ThBi (Pm-3m): calculated and measured properties

### Lattice constant a
| source | value | notes |
|---|---|---|
| GGA-PBEsol | 3.886 Å | calculated |
| r²SCAN | 3.939 Å | calculated |
| lab | 3.909 Å | quoted from Borzone et al. |